Simulation summary

NiBi<sub>3</sub> (space group Pnma), compare: mixture by RPBE => RPBE equilibrium volume 29.33 A^3/atom, ΔE<sub>f</sub> (RPBE) -0.016 eV/atom; vs experiment: formation enthalpy = -8.001 kJ/mol (298.15 K, solution calorimetry in liquid Bi)
ScAl(BO3)2 (space group R-3) by r2SCAN => electronic dielectric permittivity ε<sub>el</sub> (r2SCAN meta-GGA) 3.37
NaLuHf2O4F4 (space group I-42m, tetragonal) by DD-r2SCANH with spin-orbit coupling => theoretical bandgap 8.25 eV
CsMg<sub>2</sub>Zn<sub>2</sub>P<sub>3</sub> (space group P4/mmm) by HSE06 with spin-orbit coupling => theoretical bandgap 0.35 eV
Co2NiSi6 (space group P-3m1) by PBE => total magnetic moment per atom 0.00 μ_B/atom
Ca<sub>4</sub>Mn<sub>3</sub>O<sub>9</sub> (space group Cm) by r2SCAN => theoretical lowest direct bandgap 1.25 eV
GdFe<sub>4</sub>Ga<sub>2</sub>Al<sub>6</sub> (space group Immm), transition: Curie by the spins' linear response (PBE+U, then linear spin waves) => spin-wave bandwidth (linear response) 602 meV
Bi<sub>2</sub>TcO<sub>5</sub> (space group C2/m) by r2SCAN => energy above the lowest-energy combination of other phases 21 meV per atom
Tl<sub>2</sub>CdSnTe<sub>4</sub> (space group I-42m) by a fit to the RPA's screening (on r2SCAN's bands) => inverse screening length 1.16 Å⁻¹
rhombohedral AsI<sub>3</sub> by r2SCAN => ion-clamped dielectric constant 6.08; vs experiment: electronic permittivity = 4.8 (in the basal plane)
Ca<sub>2</sub>Cu<sub>3</sub>O<sub>5</sub> (space group Cmmm) by r2SCAN => average volume per atom 11.7 A^3/atom
Nb<sub>5</sub>MoN<sub>3</sub> (space group Cm) by r2SCAN => mass per unit volume 8.39 g/cm3, energy above the lowest-energy combination of other phases 70 meV per atom, cohesive energy 6.73 eV/atom, density of states at the Fermi level 0.49 per eV per atom
EuAsO<sub>4</sub> (space group I4<sub>1</sub>/amd) by HSE06+D3 => mass per unit volume 5.99 g/cm3
Na<sub>2</sub>ThS<sub>3</sub> (space group P-3m1) by r2SCAN+rVV10 => average volume per atom 20.4 A^3/atom
YbAu2 (space group I4/mmm) by PBE => mass per unit volume 14.62 g/cm3, energy above the lowest-energy combination of other phases -24 meV per atom, cohesive energy 3.33 eV/atom, density of states at the Fermi level 1.19 per eV per atom
CsScI3 (space group No. 194) by HSE06 => average volume per atom 42.2 A^3/atom
ScIr<sub>3</sub> (space group P4/mmm) by r2SCAN => average volume per atom 15.1 A^3/atom
Ca<sub>3</sub>Mn<sub>2</sub>FeGe<sub>3</sub> (space group Cmme) by r2SCAN => average volume per atom 21.0 A^3/atom
FeTiSbO<sub>6</sub> (space group P4<sub>2</sub>nm) by r2SCAN+U => largest site-resolved magnetic moment 4.04 Bohr magnetons, saturation magnetic polarisation J<sub>s</sub> 0.00 T, energy by which FM order is favored over the best competing order -10 meV per magnetic atom
ScTi<sub>4</sub>S<sub>4</sub> (space group Cm) by r2SCAN => average volume per atom 17.4 A^3/atom
Cs2Al2Sn3O10 (space group C2/m) by r2SCAN => compression modulus 129 GPa
MnAlSi (space group Fdd2), double counting: fixed, kelvin: 600 by PBEsol+DMFT at 600 K with a fixed double counting => spectral weight on magnetic ions normalised to the total at the poorer edge of the DMFT energy gap, assigned 0 if there is no gap or a broad band sets it 0.0 %, average long-lived magnetic moment of the Mn atoms from DMFT 0.1 Bohr magnetons
defect chalcopyrite CdIn<sub>2</sub>Te<sub>4</sub>, compare: elements by PBEsol => V<sub>0</sub> (PBEsol) 34.47 A^3/atom, PBEsol formation energy -0.322 eV/atom; vs experiment: volume = 34.10 Å³/atom (diffraction)
BaZr(BO<sub>3</sub>)<sub>2</sub> (space group R-3c) by r2SCAN => theoretical lowest direct bandgap 4.86 eV